Au2InSb (#123)
functional: r²SCAN
volume: 23.0 Å³/atom

SrNbF6 (#225), uniaxial [110] strain of -3.6%
functional: LDA
volume: 20.0 Å³/atom

Li5PTe (P4/mmm)
functional: HSE
volume: 16.9 Å³/atom

LaCuF4 (#123)
functional: r²SCAN
volume: 14.4 Å³/atom

ilmenite CdSnO3
functional: SOGGA11
volume: 13.7 Å³/atom

C34H16 (#14), -1.5% isotropic strain within the (001) plane
functional: HSE06+D3
volume: 9.2 Å³/atom
expt.: unstrained C34H16 (P21/c): volume = 9.23 Å³/atom (100 K, diffraction)

CaHF (P-43m)
functional: GGA-PBEsol
volume: 13.2 Å³/atom

CrMoO3 (#167)
functional: GGA-PBEsol
remark: doubtful
volume: 10.9 Å³/atom